{"formula": "monoclinic YAlN2", "sg": "C2/m", "xc": "PBEsol", "CBM effective mass [m_e]": 0.32}
{"formula": "Sr2RuNbO6", "sg": "I4/m", "case": "-4.5% biaxial strain in the (001) plane", "xc": "PBE", "mean density of states in a window of roughly ±0.2 eV centred on EF [states/eV per atom]": 0.286, "spin polarization around the Fermi energy [%]": -87.41, "maximum local spin moment [Bohr magnetons]": 0.753, "E(ε) − E(0) [meV atom⁻¹]": 52.65, "mean biaxial stress (tension positive) [GPa]": -14.98}
{"formula": "hexagonal RhCo", "sg": "P-6m2", "case": "-2.4% equibiaxial strain in (10-10)", "xc": "SevenNet-l3i5 (machine-learned potential)", "remark": "without LO-TO splitting", "highest optical phonon frequency at Γ [cm^-1]": 339}
{"formula": "tetragonal MgSn2O3", "sg": "P4/nmm", "xc": "rev-vdW-DF2", "formation energy per atom [eV atom⁻¹]": -1.79}
{"formula": "hexagonal HfRhGe", "sg": "P-62m", "case": "at a pressure of 8 GPa", "xc": "r2SCAN", "volume per atom [Å3/atom]": 15.6}
{"formula": "Ge2SiN4", "sg": "Cc", "case": "-1.5% biaxial strain in the (001) plane", "xc": "PBEsol", "volume per atom [Å3/atom]": 10.6}
{"formula": "monoclinic TiNb2Mo5", "sg": "Cm", "case": "-0.8% equibiaxial strain in (001)", "xc": "MACE-MPA-0 (machine-learned potential)", "volume per atom [Å3/atom]": 16.2}
{"formula": "hexagonal SiO2", "sg": "P6_222", "xc": "HSEsol", "computed band gap Eg [eV]": 7.18, "experimental value": "SiO2 (phase not stated): band gap 9.0 eV (300 K)"}
{"formula": "hexagonal K3Cl2I", "sg": "P-6m2", "case": "at a pressure of 2 GPa", "xc": "PBEsol", "CBM effective mass [m_e]": 0.41}
{"formula": "hexagonal BN", "sg": "P-6m2", "xc": "rev-vdW-DF2", "elastic modulus C33 [GPa]": 36.48, "elastic modulus C44 [GPa]": 6.20}
{"formula": "tetragonal Fe2CoAu", "sg": "P4/mmm", "case": "-3% equibiaxial strain in (110)", "xc": "PBE", "mean density of states in a window of roughly ±0.2 eV centred on EF [states/eV per atom]": 0.892, "Fermi velocity averaged over the Fermi surface [10⁵ m/s]": 2.897, "spin polarization around the Fermi energy [%]": -65.23, "maximum local spin moment [Bohr magnetons]": 2.666, "E(ε) − E(0) [meV atom⁻¹]": 26.82, "mean biaxial stress (tension positive) [GPa]": -11.49}
{"formula": "hexagonal MoSbBr", "sg": "P-6m2", "xc": "PBE", "remark": "doubtful: it includes the strain energy of another functional's geometry", "formation energy per atom [eV atom⁻¹]": 0.14}
{"formula": "hexagonal Y2InGaO6", "sg": "P-6m2", "xc": "PBEsol", "computed band gap Eg [eV]": 2.30}
{"formula": "Sn2Se3S", "case": "isolated sheet", "xc": "LDA", "formation energy per atom [eV atom⁻¹]": -0.31}
{"formula": "GeSiN2O", "sg": "Cm", "case": "+2% biaxial strain in the (001) plane", "xc": "PBE", "computed band gap Eg [eV]": 3.40}
{"formula": "1T-PtSe2", "xc": "rev-vdW-DF2", "remark": "without LO-TO splitting", "highest optical phonon frequency at Γ [cm^-1]": 213}
{"formula": "C16 Zr2Ni", "case": "+1.6% equibiaxial strain in (001)", "xc": "EAM (force field)", "volume per atom [Å3/atom]": 18.0, "experimental value": "unstrained Zr2Ni (I4/mcm): volume 18.32 Å³/atom (diffraction)"}
{"formula": "monoclinic InGaAl5As7", "sg": "Cm", "case": "uniaxial strain ε = +2% along [010]", "xc": "PBE", "volume per atom [Å3/atom]": 24.6}
{"formula": "MoW3Te8", "sg": "Imm2", "case": "-2.25% uniaxial strain along [001], other dimensions held", "xc": "rev-vdW-DF2", "mean NN distance [Å]": 2.719, "minimum distance from Te to its nearest neighbors [Å]": 2.717, "maximum first-shell Te–neighbour separation r_max [Å]": 2.734}
{"formula": "InAlO3", "sg": "Cm", "case": "-2.25% uniaxial strain along [001], other dimensions held", "xc": "PBE", "CBM effective mass [m_e]": 0.27}
{"formula": "S", "sg": "P3121", "case": "+1.6% biaxial strain in the (11-20) plane", "xc": "r2SCAN+D4", "volume per atom [Å3/atom]": 25.7, "experimental value": "unstrained S (Fddd): volume 25.32 Å³/atom (diffraction)"}
{"formula": "cubic K2SiF6", "sg": "Fm-3m", "xc": "r2SCAN", "ε(0)": 5.0}
{"formula": "In2GaAlS6", "sg": "P-6m2", "case": "at 1 GPa", "xc": "HSE06@PBE", "computed minimum direct energy gap [eV]": 1.396}
{"formula": "cubic CuIn5O8", "sg": "F-43m", "xc": "r2SCAN", "volume per atom [Å3/atom]": 13.4}